Relaxed structures from a DFT study of interstitial Ag in GeSe2 (I-42d)

They can include metastable forms and reference structures, such as a clean host or a free molecule. Learned potentials proposed many of the starting structures, and made any amorphous part.

A periodic cell (AgGe32Se64, charge -1), relaxed in r2SCAN+rVV10:
97
Lattice="0 -11.5864 -9.6418 -11.5864 0 -9.6418 11.5864 0 -9.6418" pbc="T T T"
Ge 0.006 -11.577 -28.822
Se -1.424 -10.155 -25.337
Ge -2.827 -8.699 -24.074
Ge 2.878 -8.716 -24.014
Se -1.456 -7.207 -22.87
Se -4.306 -10.086 -22.842
Se 1.419 -10.115 -22.776
Ge 2.897 -11.582 -21.683
Ge 2.924 -5.791 -21.668
Ge -2.914 -11.554 -21.609
Ge -2.962 -5.868 -21.574
Se -7.268 -10.223 -20.552
Se -1.408 -4.368 -20.552
Se 4.293 -10.137 -20.437
Se 1.467 -7.201 -20.442
Se -1.516 -10.111 -20.343
Se -4.352 -7.217 -20.299
Ge 5.856 -11.51 -19.3
Ge 0 -5.757 -19.261
Ge -0.039 -11.554 -19.198
Ge -5.732 -5.835 -18.709
Se -10.024 -10.017 -18.161
Se -7.593 -7.718 -18.206
Se -4.004 -3.836 -18.248
Se 7.29 -10.065 -18.102
Se -1.433 -7.218 -18.062
Se 4.382 -7.237 -18.055
Se -1.552 -1.535 -18.149
Se -4.474 -10.209 -17.976
Se 1.443 -10.141 -18.026
Se 1.404 -4.317 -18.017
Ge -6.05 -8.784 -16.876
Ge -11.507 -8.713 -16.851
Ge -0.083 -2.87 -16.857
Ge -5.514 -2.822 -16.851
Ge 0.003 -8.653 -16.848
Ge 5.837 -8.668 -16.846
Ge 5.771 -2.895 -16.845
Se -4.505 -7.231 -15.834
Se -7.094 -4.353 -15.843
Se -1.498 -10.064 -15.687
Se 1.407 -1.42 -15.688
Se 4.375 -10.099 -15.648
Se 7.294 -7.255 -15.629
Se 1.475 -7.241 -15.645
Se 4.32 -4.323 -15.633
Se -10.204 -7.273 -15.5
Se -1.404 -4.298 -15.513
Se -7.24 -10.228 -15.413
Se -4.351 -1.349 -15.406
Ge -3.016 -8.6 -14.578
Ge -8.552 -2.979 -14.545
Ge 2.837 -2.879 -14.472
Ge 2.919 -8.68 -14.428
Ge 8.659 -2.919 -14.397
Ge -2.863 -2.837 -14.358
Se 1.468 -10.167 -13.287
Se -4.356 -10.09 -13.317
Se -1.524 -7.219 -13.341
Se -10.043 -4.355 -13.313
Se -7.22 -1.475 -13.303
Se -7.242 -7.262 -13.2
Se 4.359 -7.26 -13.213
Se 1.464 -4.357 -13.24
Se 7.242 -4.352 -13.171
Se -4.323 -4.295 -13.183
Se 4.3 -1.49 -13.216
Se -1.434 -1.409 -13.122
Ge -2.867 -11.484 -12.1
Ge -8.719 -0.087 -12.084
Ge -2.896 -5.789 -12.047
Ge 2.973 -5.745 -12.016
Se 1.459 -7.208 -10.9
Se 4.6 -4.491 -10.88
Se 1.309 -1.405 -10.933
Se 7.239 -1.349 -10.938
Se -1.41 -10.126 -10.84
Se -4.322 -7.224 -10.817
Se -1.44 -4.368 -10.809
Se -7.238 -4.34 -10.809
Se -10.188 -1.454 -10.847
Se -4.354 -1.444 -10.811
Ge -5.779 -5.782 -9.623
Ge -0.006 -5.846 -9.645
Ag 3.035 -2.889 -9.602
Ge -5.844 -0.031 -9.622
Se -1.405 -7.274 -8.398
Se -4.358 -4.339 -8.397
Se -7.28 -1.499 -8.433
Se -1.43 -1.506 -8.407
Se 1.413 -4.517 -8.234
Se 4.513 -1.232 -8.184
Ge -0.004 -2.919 -7.153
Se -1.455 -4.346 -5.955
Se -4.351 -1.477 -5.995
Se 1.527 -1.511 -6.035
Se -1.471 -1.426 -3.626

A periodic cell (AgGe32Se64, net moment 1 μB), relaxed in r2SCAN+rVV10:
97
Lattice="0 -11.5864 -9.6418 -11.5864 0 -9.6418 11.5864 0 -9.6418" pbc="T T T"
Se -1.451 -10.198 -25.213
Ge -2.928 -8.726 -24.092
Se -4.364 -10.156 -22.865
Se 1.465 -10.121 -22.928
Se -1.473 -7.272 -22.906
Ge -8.686 -11.556 -21.661
Ge 2.928 -11.557 -21.743
Ge 2.891 -5.785 -21.677
Se -7.229 -10.139 -20.454
Se -1.462 -10.12 -20.507
Se 4.357 -10.145 -20.495
Se -4.338 -7.211 -20.525
Se 1.435 -7.232 -20.503
Se -1.456 -4.347 -20.504
Ge 0.019 -11.54 -19.32
Ge -0.01 -5.787 -19.296
Se -7.196 -7.362 -18.287
Se -10.194 -10.147 -18.062
Se -4.33 -10.144 -18.069
Se 1.46 -10.108 -18.106
Se 7.264 -10.117 -18.128
Se 4.369 -7.25 -18.087
Se -1.439 -7.243 -18.092
Se -4.378 -4.381 -18.055
Se 1.428 -4.34 -18.096
Se -1.452 -1.449 -18.105
Ge 11.43 -8.755 -16.925
Ge -5.766 -8.693 -16.881
Ge 0.01 -8.683 -16.884
Ge 5.803 -8.714 -16.891
Ge -0.01 -2.888 -16.893
Se -7.323 -10.077 -15.753
Se 4.338 -10.153 -15.705
Se -1.459 -10.111 -15.69
Se 1.457 -7.254 -15.675
Se -4.369 -7.236 -15.655
Se -1.465 -4.321 -15.692
Se 4.35 -4.339 -15.682
Se 1.451 -1.459 -15.695
Se -4.336 -1.43 -15.707
Se -10.37 -7.27 -15.563
Se 7.205 -7.281 -15.634
Se -7.086 -4.264 -15.45
Ge -8.727 -8.651 -14.488
Ge -2.892 -8.68 -14.459
Ge 2.921 -8.693 -14.483
Ge -2.909 -2.887 -14.477
Ge 2.897 -2.898 -14.482
Ge -8.687 -2.835 -14.379
Se 7.304 -4.359 -13.355
Se -4.336 -10.159 -13.298
Se -7.275 -7.214 -13.297
Se -1.453 -7.242 -13.26
Se 4.342 -7.21 -13.314
Se -4.325 -4.349 -13.273
Se 1.451 -4.311 -13.254
Se -1.464 -1.454 -13.268
Se 4.348 -1.427 -13.315
Se 1.479 -10.109 -13.241
Se -10.127 -4.332 -13.244
Se -7.226 -1.428 -13.175
Ge 2.861 -5.819 -12.077
Ge 8.706 -5.788 -12.088
Ge -2.861 -5.764 -12.04
Ge -2.892 -0.005 -12.048
Se -1.474 -10.179 -10.909
Se -4.359 -7.229 -10.913
Se 4.352 -4.338 -10.939
Se 7.223 -1.465 -10.888
Se 1.433 -1.382 -10.942
Se 1.447 -7.215 -10.846
Se -7.237 -4.362 -10.835
Se -1.428 -4.369 -10.839
Se -4.298 -1.452 -10.807
Se -10.125 -1.425 -10.834
Ge -0.021 -11.582 -9.666
Ge -5.775 -5.812 -9.653
Ge 5.798 -5.751 -9.726
Ge 5.807 -0.01 -9.65
Ge -5.768 -0.009 -9.639
Ge -0.009 -5.8 -9.475
Se 1.613 -3.92 -8.707
Se -1.633 -7.485 -8.548
Se -4.338 -4.357 -8.46
Se 4.322 -1.494 -8.497
Se -7.21 -1.442 -8.426
Se -1.378 -1.385 -8.419
Ag 2.834 -5.718 -7.279
Ge 5.8 -2.86 -7.26
Ge 0.128 -2.801 -7.254
Ge -5.776 -2.918 -7.248
Se -1.33 -4.332 -6.149
Se -4.292 -1.494 -6.071
Se 1.483 -1.374 -5.923
Ge -2.814 -2.936 -4.908
Se -1.431 -1.47 -3.665
Ge -2.906 -0.049 -2.465

A periodic cell (AgGe32Se64, charge -2, net moment 1 μB), relaxed in r2SCAN+rVV10:
97
Lattice="0 -11.5864 -9.6418 -11.5864 0 -9.6418 11.5864 0 -9.6418" pbc="T T T"
Se -1.379 -10.123 -25.407
Ge -2.799 -8.703 -24.116
Ge 2.873 -8.755 -24.027
Se -1.439 -7.195 -22.915
Se 1.396 -10.195 -22.828
Se -4.235 -10.065 -22.829
Ge -2.749 -11.503 -21.648
Ge -2.972 -5.873 -21.638
Se -7.204 -10.283 -20.625
Se -1.408 -4.385 -20.599
Se 4.333 -10.131 -20.491
Se 1.464 -7.254 -20.503
Se -1.447 -10.082 -20.27
Se -4.378 -7.185 -20.35
Ge 5.81 -11.554 -19.295
Ge 0.026 -5.773 -19.342
Ge 0.039 -11.58 -19.204
Ge 5.78 -5.849 -19.234
Ge 0.015 -0.024 -19.172
Ge -5.836 -5.788 -18.803
Se -7.586 -7.712 -18.292
Se -3.991 -3.797 -18.308
Se -10.012 -10.009 -18.211
Se -1.389 -7.334 -18.207
Se -1.558 -1.59 -18.154
Se -4.435 -10.219 -18.063
Se 7.266 -10.148 -18.063
Se 1.486 -10.159 -17.97
Se 4.354 -7.276 -17.994
Se 1.394 -4.373 -18.036
Ge -6.071 -8.852 -16.986
Ge -11.481 -8.664 -16.919
Ge -0.088 -2.913 -16.851
Ge 5.791 -2.92 -16.884
Ge 0.037 -8.687 -16.825
Ge 5.825 -8.725 -16.829
Ag -2.922 -5.637 -16.828
Ge -5.507 -2.772 -16.843
Se -7.077 -4.367 -15.907
Se 1.449 -1.442 -15.776
Se -1.538 -10.091 -15.747
Se -4.634 -7.324 -15.695
Se 7.29 -7.285 -15.659
Se 4.324 -4.324 -15.668
Se 4.368 -10.141 -15.612
Se 1.436 -7.242 -15.586
Se -7.252 -10.258 -15.488
Se -10.154 -7.266 -15.549
Se -4.299 -1.388 -15.383
Se -1.287 -4.243 -15.306
Ge -8.534 -3.016 -14.584
Ge -3.013 -8.672 -14.541
Ge 2.854 -2.872 -14.489
Ge 2.931 -8.685 -14.411
Ge 8.68 -2.94 -14.446
Ge -2.903 -2.842 -14.046
Se -4.539 -4.662 -13.353
Se -4.362 -10.175 -13.326
Se 1.48 -10.188 -13.289
Se -1.568 -7.285 -13.296
Se -10.02 -4.392 -13.342
Se 1.487 -4.359 -13.276
Se -7.212 -1.516 -13.323
Se -7.217 -7.275 -13.249
Se 4.369 -7.255 -13.2
Se 7.233 -4.339 -13.205
Se 4.302 -1.473 -13.24
Se -1.224 -1.149 -13.246
Ge -2.857 -11.541 -12.098
Ge -3.038 -5.869 -12.054
Ge -8.645 -5.833 -12.053
Ge -8.711 -0.131 -12.108
Ge 2.986 -5.717 -12.001
Ge 2.882 -0.022 -12.004
Se 1.392 -7.175 -10.985
Se 7.206 -1.366 -10.973
Se -1.55 -4.372 -10.924
Se -4.223 -1.465 -10.934
Se -1.411 -10.17 -10.844
Se -7.28 -4.402 -10.755
Se -10.173 -1.485 -10.845
Se -4.323 -7.324 -10.692
Se 4.374 -4.386 -10.721
Se 1.537 -1.448 -10.681
Ge -0.037 -5.77 -9.725
Ge -5.749 -0.094 -9.733
Se 1.43 -4.368 -8.499
Se -7.214 -1.509 -8.514
Se -1.394 -7.229 -8.448
Se -4.357 -4.388 -8.413
Se -1.409 -1.452 -8.378
Se 4.479 -1.421 -8.376
Ge 0.018 -2.951 -7.231
Se -1.442 -4.367 -6.014
Se 1.528 -1.562 -6.048
Se -4.329 -1.496 -6.046
Se -1.457 -1.452 -3.66

A periodic cell (AgGe32Se64, charge -1), relaxed in r2SCAN+rVV10:
97
Lattice="0 -11.5864 -9.6418 -11.5864 0 -9.6418 11.5864 0 -9.6418" pbc="T T T"
Se -1.436 -10.229 -25.115
Ge -2.92 -8.746 -24.033
Se 1.467 -10.108 -22.944
Se -1.447 -7.294 -22.859
Se -4.364 -10.157 -22.788
Ge 2.971 -11.513 -21.763
Ge -2.85 -5.791 -21.71
Ge 2.899 -5.782 -21.669
Ge -8.672 -11.55 -21.622
Se -1.451 -10.124 -20.47
Se 4.412 -10.131 -20.51
Se -4.308 -7.193 -20.484
Se 1.458 -7.229 -20.474
Se -1.439 -4.344 -20.474
Se -7.232 -10.141 -20.385
Ge 0.063 -11.53 -19.31
Ge 0.011 -5.783 -19.27
Ge 5.837 -11.581 -19.228
Se -7.194 -7.339 -18.272
Se 7.363 -10.033 -18.182
Se 1.513 -10.092 -18.109
Se 4.414 -7.263 -18.056
Se -1.404 -7.247 -18.064
Se 1.438 -4.331 -18.065
Se -1.467 -1.464 -18.106
Se -10.247 -10.166 -18.018
Se -4.326 -10.145 -18.024
Se -4.396 -4.362 -18.028
Ge 11.312 -8.779 -16.944
Ge -5.763 -8.666 -16.868
Ge 0.057 -8.689 -16.872
Ge 5.883 -8.714 -16.879
Ge 5.83 -2.95 -16.87
Ge -0.016 -2.878 -16.877
Se -7.337 -10.041 -15.754
Se 4.394 -10.162 -15.716
Se -1.43 -10.109 -15.693
Se 1.505 -7.27 -15.655
Se -1.479 -4.301 -15.678
Se 1.456 -1.464 -15.677
Se -4.354 -1.406 -15.729
Se -10.421 -7.249 -15.637
Se -4.341 -7.228 -15.648
Se 4.36 -4.355 -15.649
Se 7.212 -7.282 -15.545
Se -7.075 -4.248 -15.408
Ge -2.862 -8.676 -14.453
Ge 2.981 -8.707 -14.467
Ge -8.784 -8.611 -14.532
Ge -2.938 -2.866 -14.475
Ge 2.895 -2.912 -14.458
Ge -8.664 -2.812 -14.333
Se 7.372 -4.368 -13.379
Se -4.312 -10.181 -13.332
Se -7.301 -7.202 -13.335
Se 4.339 -7.196 -13.27
Se -4.312 -4.364 -13.278
Se 4.361 -1.416 -13.339
Se 1.517 -10.102 -13.227
Se -1.43 -7.247 -13.239
Se -10.116 -4.314 -13.212
Se 1.444 -4.312 -13.223
Se -1.479 -1.462 -13.245
Se -7.197 -1.427 -13.109
Ge 2.811 -5.851 -12.01
Ge -2.814 -5.734 -12.012
Ge -2.885 -0.017 -11.997
Se -1.463 -10.217 -10.965
Se -4.368 -7.222 -10.975
Se 4.382 -4.349 -10.989
Se 1.448 -1.339 -10.998
Se 7.218 -1.462 -10.892
Se -7.231 -4.373 -10.809
Se -1.417 -4.392 -10.754
Se -10.118 -1.429 -10.813
Se 1.403 -7.174 -10.735
Se -4.278 -1.462 -10.737
Ge -5.753 -5.834 -9.656
Ge 5.799 -5.732 -9.718
Ge 11.552 -0.005 -9.663
Ge -5.762 -0.016 -9.588
Ge -0.049 -5.781 -9.177
Se 1.838 -3.761 -8.713
Se -1.791 -7.68 -8.633
Se 4.271 -1.539 -8.553
Se -4.319 -4.385 -8.45
Se -7.198 -1.456 -8.378
Se -1.287 -1.386 -8.388
Ag 2.827 -5.677 -7.283
Ge 0.282 -2.792 -7.272
Ge 5.754 -2.842 -7.257
Se -1.242 -4.362 -6.251
Se -4.242 -1.54 -6.077
Se 1.48 -1.341 -5.814
Ge -2.719 -2.988 -4.964
Se -1.395 -1.489 -3.701
Ge -2.9 -0.098 -2.498

A periodic cell (AgGe16Se32, charge -1), relaxed in r2SCAN+rVV10 with forces of up to 0.12 eV/Å left:
49
Lattice="-11.5864 0 0 0 -11.5864 0 -5.7932 -5.7932 9.6418" pbc="T T T"
Se -4.389 -4.455 0.933
Se -7.247 -1.483 1.022
Se -10.107 -10.072 1.062
Se -1.34 -6.992 1.269
Se -1.376 -1.359 1.323
Se -4.448 -10.25 1.401
Se -7.367 -7.205 1.385
Se -10.024 -4.323 1.423
Ge -5.803 -2.982 2.205
Ge -11.525 -8.637 2.333
Ge -5.891 -8.67 2.494
Ge -11.492 -2.815 2.499
Se -4.392 -13.111 3.424
Se -13.032 -10.068 3.458
Se -10.107 -7.279 3.63
Se -4.339 -7.229 3.566
Se -13.013 -4.274 3.603
Se -7.226 -4.275 3.557
Se -10.116 -12.92 3.725
Se -7.26 -10.154 3.714
Ge -2.979 -2.901 4.739
Ge -14.421 -8.64 4.752
Ge -8.557 -14.32 4.865
Ge -8.765 -8.763 4.923
Se -13.155 -12.962 5.852
Se -4.334 -10.084 5.863
Se -10.037 -4.311 5.904
Se -13.021 -7.213 6.007
Se -7.254 -7.236 5.962
Se -4.352 -4.344 6.007
Se -7.279 -12.96 6.223
Se -10.135 -10.145 6.16
Ge -14.553 -11.545 7.138
Ge -8.672 -5.767 7.152
Ge -14.483 -5.782 7.254
Ge -8.717 -11.478 7.749
Se -10.743 -13.34 8.139
Se -7.114 -15.953 8.298
Se -12.943 -15.828 8.287
Se -6.792 -9.744 8.3
Se -16.019 -7.303 8.325
Se -13.105 -10.191 8.413
Se -10.082 -7.167 8.439
Se -15.94 -12.919 8.455
Ge -11.615 -17.325 9.557
Ag -8.816 -14.249 9.592
Ge -11.743 -11.779 9.557
Ge -17.266 -11.284 9.592
Ge -17.339 -5.832 9.626

A periodic cell (AgGe32Se64, charge -1), relaxed in r2SCAN+rVV10:
97
Lattice="0 -11.5864 -9.6418 -11.5864 0 -9.6418 11.5864 0 -9.6418" pbc="T T T"
Se -1.421 -10.092 -25.278
Ge 2.846 -8.754 -24.041
Ge -2.87 -8.684 -24.037
Se -4.357 -10.124 -22.885
Se 1.496 -10.139 -22.779
Se -1.423 -7.287 -22.784
Ge -2.87 -5.808 -21.631
Ge 2.878 -11.516 -21.202
Se 4.793 -9.791 -20.669
Se -7.239 -10.17 -20.474
Se 1.495 -7.246 -20.486
Se -1.514 -10.289 -20.433
Se -4.324 -7.251 -20.43
Se -1.432 -4.371 -20.418
Ge 5.897 -11.303 -19.338
Ge 5.826 -5.852 -19.276
Ge -5.806 -5.823 -19.269
Ge 0.064 -5.807 -19.264
Se 1.464 -10.328 -18.299
Se -4.433 -4.247 -18.155
Se -10.16 -10.097 -18.077
Se -4.379 -10.148 -18.096
Se -1.351 -7.324 -18.123
Se -1.417 -1.445 -18.079
Se -7.248 -7.24 -18.048
Se 1.472 -4.338 -18.047
Se 7.344 -10.136 -17.867
Se 4.398 -7.186 -17.942
Ge 0.092 -8.852 -17.01
Ge 5.806 -2.957 -16.86
Ge -5.807 -8.72 -16.847
Ge 5.862 -8.646 -16.793
Ge 0.029 -2.878 -16.849
Se 1.48 -7.361 -15.787
Se -1.402 -10.179 -15.742
Se -10.106 -7.26 -15.679
Se -4.3 -7.266 -15.732
Se -7.284 -4.279 -15.746
Se -1.47 -4.343 -15.733
Se 4.307 -4.317 -15.651
Se -4.373 -1.457 -15.705
Se -7.234 -10.148 -15.624
Se 4.41 -10.124 -15.628
Se 1.419 -1.429 -15.602
Se 7.269 -7.204 -15.541
Ge -2.798 -8.679 -14.539
Ge 2.904 -8.725 -14.48
Ge -2.967 -2.955 -14.522
Ge -8.702 -2.892 -14.438
Ge 8.657 -2.908 -14.38
Ge 2.958 -2.794 -14.389
Se -4.257 -10.114 -13.354
Se -7.256 -7.196 -13.363
Se 1.457 -4.373 -13.379
Se -1.556 -1.435 -13.397
Se 1.455 -10.142 -13.252
Se 4.307 -7.268 -13.251
Se -1.432 -7.21 -13.291
Se -4.35 -4.399 -13.273
Se -7.253 -1.447 -13.252
Se -10.113 -4.338 -13.211
Se 7.248 -4.348 -13.146
Se 4.278 -1.385 -13.113
Ge -2.872 -11.544 -12.062
Ge -8.648 -5.81 -12.052
Ge 2.845 -5.795 -12.12
Ge -2.959 -0.052 -12.074
Ge -2.898 -5.823 -11.996
Ge -8.695 -0.003 -12.043
Se 0.861 -1.826 -11.108
Se 4.449 -4.391 -11.028
Se -1.356 -4.268 -10.954
Se -1.411 -10.112 -10.867
Se -4.439 -7.336 -10.933
Se -4.401 -1.498 -10.876
Se 1.472 -7.185 -10.791
Se -7.215 -4.39 -10.816
Se -10.139 -1.429 -10.827
Se 7.284 -1.327 -10.776
Ge -0.048 -5.751 -9.66
Ag 2.788 -2.814 -9.688
Ge -0.109 -0.27 -9.671
Ge 0.002 -11.56 -9.634
Ge -5.802 -0.045 -9.633
Se -1.475 -7.227 -8.479
Se -4.317 -4.366 -8.463
Se -7.222 -1.486 -8.409
Se 4.362 -1.16 -8.393
Se 1.353 -4.503 -8.17
Se -1.56 -1.469 -8.21
Ge 5.721 -2.799 -7.293
Ge -0.012 -8.641 -7.229
Ge -0.088 -2.918 -7.098
Se -4.381 -1.504 -5.973
Se 1.416 -1.465 -5.982
Se -1.47 -4.385 -5.871
Se -1.456 -1.463 -3.579

A periodic cell (AgGe16Se32, charge -1), relaxed in r2SCAN+rVV10 with forces of up to 0.12 eV/Å left:
49
Lattice="-11.5864 0 0 0 -11.5864 0 -5.7932 -5.7932 9.6418" pbc="T T T"
Se -10.12 -10.16 1.021
Se -1.37 -7.15 0.971
Se -7.281 -1.519 1.042
Se -4.41 -10.217 1.282
Se -4.486 -4.614 1.282
Se -7.376 -7.261 1.402
Se -10.011 -4.375 1.376
Se -1.362 -1.375 1.376
Ge -11.558 -8.648 2.199
Ge -5.864 -2.935 2.328
Ge -5.879 -8.762 2.461
Ge -11.496 -2.929 2.487
Se -13.041 -10.078 3.362
Se -4.363 -13.086 3.465
Se -10.124 -7.34 3.549
Se -13.066 -4.372 3.534
Se -4.397 -7.299 3.605
Se -7.254 -4.327 3.603
Se -10.137 -13.029 3.713
Se -7.26 -10.23 3.697
Ge -14.403 -8.68 4.699
Ge -2.948 -2.935 4.735
Ge -8.621 -14.42 4.902
Ge -8.824 -8.855 4.858
Se -4.208 -10.238 5.796
Se -13.028 -13.103 5.868
Se -7.328 -7.293 5.907
Se -10.117 -4.386 5.926
Se -13.036 -7.262 5.991
Se -4.35 -4.373 5.98
Se -10.188 -10.235 6.115
Se -7.311 -13.054 6.21
Ge -14.408 -11.629 7.116
Ge -8.704 -5.826 7.139
Ge -14.497 -5.817 7.236
Ge -8.75 -11.624 7.713
Se -6.631 -9.809 8.121
Se -12.958 -15.875 8.286
Se -10.603 -13.383 8.3
Se -16.045 -7.363 8.265
Se -10.252 -7.226 8.303
Se -7.278 -16.011 8.413
Se -15.867 -12.967 8.398
Se -13.044 -10.232 8.431
Ge -5.781 -5.873 9.545
Ge -11.637 -17.338 9.6
Ge -11.74 -11.861 9.581
Ge -17.234 -11.384 9.551
Ag -8.573 -8.952 9.595

A periodic cell (AgGe32Se64, charge -1), relaxed in r2SCAN+rVV10:
97
Lattice="0 -11.5864 -9.6418 -11.5864 0 -9.6418 11.5864 0 -9.6418" pbc="T T T"
Se -1.405 -10.083 -25.266
Ge 2.85 -8.792 -24.038
Ge -2.852 -8.68 -24.025
Se -4.32 -10.122 -22.856
Se 1.532 -10.198 -22.756
Se -1.444 -7.237 -22.791
Ge -2.909 -5.774 -21.632
Se 4.952 -9.76 -20.753
Se 1.353 -7.199 -20.667
Se -7.227 -10.159 -20.469
Se -1.477 -10.254 -20.416
Se -4.348 -7.216 -20.426
Se -1.454 -4.333 -20.429
Ge 5.919 -11.317 -19.315
Ag 3.026 -8.778 -19.337
Ge 0.028 -5.763 -19.268
Se -10.147 -10.098 -18.05
Se -4.357 -10.144 -18.082
Se -1.346 -7.335 -18.149
Se -4.431 -4.26 -18.124
Se -1.407 -1.431 -18.089
Se 1.449 -10.422 -18.043
Se -7.249 -7.245 -18.046
Se 1.468 -4.346 -18.047
Se 7.367 -10.117 -17.856
Se 4.453 -7.086 -17.814
Ge 0.089 -8.786 -16.939
Ge -5.805 -8.711 -16.856
Ge 5.825 -2.953 -16.878
Ge 0.022 -2.868 -16.851
Ge 5.889 -8.676 -16.741
Se -7.264 -4.226 -15.792
Se -1.408 -10.124 -15.711
Se -10.084 -7.268 -15.661
Se 1.503 -7.308 -15.741
Se -4.31 -7.242 -15.738
Se -1.484 -4.319 -15.736
Se 4.325 -4.325 -15.682
Se -4.38 -1.411 -15.744
Se -7.206 -10.157 -15.619
Se 4.386 -10.131 -15.627
Se 1.451 -1.44 -15.63
Se 7.268 -7.208 -15.512
Ge -2.815 -8.631 -14.524
Ge -2.982 -2.908 -14.538
Ge 2.922 -8.701 -14.44
Ge 8.678 -2.901 -14.402
Ge 2.959 -2.833 -14.406
Se -4.224 -10.151 -13.393
Se -7.241 -7.209 -13.385
Se 1.471 -4.386 -13.366
Se -1.519 -1.471 -13.361
Se -1.432 -7.184 -13.279
Se -4.351 -4.375 -13.292
Se -7.234 -1.443 -13.25
Se 1.47 -10.136 -13.244
Se 4.324 -7.242 -13.217
Se -10.086 -4.314 -13.247
Se 4.308 -1.44 -13.152
Se 7.231 -4.289 -13.138
Ge -2.82 -11.537 -12.071
Ge -8.63 -5.795 -12.118
Ge 2.86 -5.776 -12.054
Ge -2.899 -0.041 -12.065
Ge -2.884 -5.764 -11.998
Ge -8.673 0 -12.04
Ge 2.929 -0.072 -11.565
Se -4.422 -7.326 -10.96
Se 1.018 -1.796 -11.033
Se -1.381 -10.088 -10.871
Se -1.347 -4.249 -10.928
Se -4.36 -1.476 -10.872
Se 1.43 -7.197 -10.817
Se -7.259 -4.409 -10.782
Se 4.308 -4.343 -10.845
Se -10.134 -1.418 -10.834
Se 7.321 -1.3 -10.792
Ge -5.729 -5.844 -9.664
Ge -0.083 -0.279 -9.704
Ge 0.021 -11.542 -9.631
Ge 5.745 -5.78 -9.627
Ge -0.018 -5.729 -9.636
Ge -5.774 -0.028 -9.639
Se 4.34 -1.25 -8.657
Se -1.463 -7.216 -8.467
Se -4.298 -4.359 -8.496
Se -7.196 -1.488 -8.435
Se 1.41 -4.39 -8.309
Se -1.534 -1.442 -8.234
Ge 5.709 -2.734 -7.372
Ge -0.002 -8.628 -7.222
Ge -0.054 -2.933 -7.157
Se -4.356 -1.496 -6.007
Se 1.399 -1.46 -5.984
Se -1.465 -4.378 -5.915
Ge 2.906 -2.86 -4.836
Se -1.424 -1.464 -3.6

A periodic cell (AgGe16Se32, net moment 1 μB), relaxed in r2SCAN+rVV10:
49
Lattice="-11.5864 0 0 0 -11.5864 0 -5.7932 -5.7932 9.6418" pbc="T T T"
Ge -5.83 -0.058 0.084
Se -7.183 -7.353 0.955
Se -10.171 -4.129 1.01
Se -10.166 -10.069 1.111
Se -1.434 -7.137 1.227
Se -4.387 -4.387 1.172
Se -1.439 -1.358 1.222
Se -4.37 -10.173 1.256
Se -7.286 -1.472 1.314
Ge -11.645 -8.701 2.357
Ge -5.785 -8.672 2.408
Ag -8.643 -5.73 2.423
Ge -5.809 -2.941 2.447
Ge -11.569 -2.781 2.441
Se -7.333 -10.056 3.544
Se -13.021 -4.3 3.543
Se -4.309 -13.066 3.566
Se -13.091 -10.103 3.585
Se -4.402 -7.193 3.618
Se -10.056 -13.061 3.659
Se -10.319 -7.272 3.762
Se -7.078 -4.284 3.932
Ge -14.442 -14.462 4.807
Ge -2.928 -8.642 4.827
Ge -8.714 -8.663 4.869
Ge -8.731 -14.469 5.144
Se -7.101 -12.735 5.922
Se -4.402 -10.159 5.946
Se -13.024 -12.997 6.007
Se -13.034 -7.159 5.981
Se -10.371 -4.597 5.994
Se -10.147 -10.096 6.062
Se -7.315 -7.227 6.097
Se -4.291 -4.28 6.058
Ge -14.517 -11.563 7.164
Ge -8.615 -11.509 7.199
Ge -14.473 -5.774 7.239
Ge -8.842 -5.82 7.281
Se -10.082 -13.012 8.328
Se -7.332 -15.905 8.373
Se -15.922 -12.993 8.441
Se -13.055 -10.111 8.355
Se -15.989 -7.195 8.371
Se -13.07 -15.982 8.546
Se -7.285 -10.058 8.516
Se -10.144 -7.305 8.595
Ge -11.556 -11.561 9.495
Ge -5.837 -17.315 9.573
Ge -5.799 -11.535 9.593

A periodic cell (AgGe16Se32, charge -2, net moment 1 μB), relaxed in r2SCAN+rVV10:
49
Lattice="-11.5864 0 0 0 -11.5864 0 -5.7932 -5.7932 9.6418" pbc="T T T"
Ge -5.806 -11.615 0.143
Ge -11.616 -5.737 0.465
Se -9.665 -3.823 0.863
Se -1.768 -7.626 1.019
Se -7.196 -7.391 0.996
Se -7.442 -1.64 1.029
Se -4.222 -9.983 1.091
Se -10.236 -10.12 1.269
Se -4.469 -4.401 1.271
Se -1.287 -1.483 1.285
Ge -11.261 -2.922 2.33
Ge -11.851 -8.745 2.37
Ge -5.706 -8.69 2.377
Ag -8.734 -5.732 2.369
Ge -5.921 -2.85 2.379
Se -12.666 -4.599 3.132
Se -4.49 -12.976 3.489
Se -7.264 -10.14 3.454
Se -10.361 -7.302 3.704
Se -4.426 -7.233 3.719
Se -10.141 -13.026 3.819
Se -13.065 -10.195 3.797
Se -7.102 -4.294 3.904
Ge -2.814 -2.986 4.504
Ge -8.717 -8.738 4.729
Ge -2.977 -8.721 4.891
Ge -8.688 -14.455 4.987
Se -13.111 -13.028 5.898
Se -7.303 -7.268 5.919
Se -10.072 -10.196 5.98
Se -13.125 -7.231 6.047
Se -4.317 -4.258 5.989
Se -4.403 -10.133 6.122
Se -10.14 -4.382 6.103
Se -7.197 -13.051 6.165
Ge -14.579 -11.736 7.217
Ge -14.515 -5.682 7.198
Ge -8.583 -11.497 7.311
Ge -8.745 -5.922 7.263
Se -13.022 -10.2 8.257
Se -15.979 -7.143 8.342
Se -12.991 -15.968 8.435
Se -7.306 -16.006 8.384
Se -10.114 -12.978 8.372
Se -15.998 -13.001 8.529
Se -10.157 -7.309 8.521
Se -7.24 -10.114 8.579
Ge -11.606 -11.564 9.538
Ge -5.814 -17.356 9.636
